First-principles data

When a (1 0 0) slab of Al5P4As (space group I-4, no. 82) (17.6 Å thick film) is calculated with revTPSS, the calculated Eg^dir is 1.102 eV.
When a (11-20) slab of Al3PAs2 (space group P3m1, no. 156) (9.9 Å thick film) is calculated with vdW-DF-cx, the calculated Eg^dir is 1.012 eV.
We ran PBE+D3(BJ) on a two-dimensional crystal of PtSSe (space group P21/m, no. 11) (number of layers: 3) and found that its calculated Eg^dir is 0.587 eV.
When a two-dimensional crystal of ScSbSeTe2 (space group R3m, no. 160) (number of layers: 2) is calculated with HSE03, the calculated Eg^dir is 0.757 eV.
Experimentally, bulk SiO2 (P42/mnm) has an optical gap of 8.75 eV (single crystal, 290 K, optical absorption threshold). When a (0 0 1) slab of low cristobalite (silica) (8.8 Å thick film) is calculated with HSE06@PBE, the calculated Eg^dir is 5.509 eV.
Measurements on bulk ZnO (wurtzite, P63mc) find a band gap of 3.37 eV. We ran LDA on a (10-10) slab of wurtzite zinc oxide (8.5 Å thick film) and found that its calculated Eg^dir is 0.999 eV.
As measured, CdZnSe2 (alloy, F-43m) has a band gap of 2.1 eV (experimental value quoted from Adachi's 2009 compilation). When CdZnSe2 (space group R3m, no. 160) is calculated with HSE06@PBE, the calculated Eg^dir is 1.701 eV.
When a (0 0 1) slab of GeSiO4 (space group P21/c, no. 14) (7.1 Å thick film) is calculated with HSE06@PBE, the calculated Eg^dir is 4.858 eV.
In the lab, bulk TiO2 (rutile, P42/mnm) shows a smallest direct gap of 3.2 eV. We ran HSE06 on a (1 1 0) slab of rutile titanium dioxide (space group P42/mnm, no. 136) (9.6 Å thick film) and found that its calculated Eg^dir is 2.977 eV.
We ran HSE06@PBE on the (001) surface of LiAlO2 (space group P41212) (9.4 Å film) and found that its calculated Eg^dir is 5.451 eV.
In the lab, InSe (P63/mmc) shows a band gap of 1.34 eV (as the energy of the lowest free exciton, at 17 K, by optical absorption, on a single crystal). When a sheet of beta-InSe (space group P63/mmc) (3 layers) is calculated with HSE06@PBE, the calculated Eg^dir is 1.430 eV.
When bulk PbSe (rocksalt, Fm-3m) is measured, the smallest direct gap is 0.29 eV (300 K). We ran rVV10 on a (1 1 0) slab of B1 lead selenide (4.4 Å thick film) and found that its calculated Eg^dir is 1.581 eV.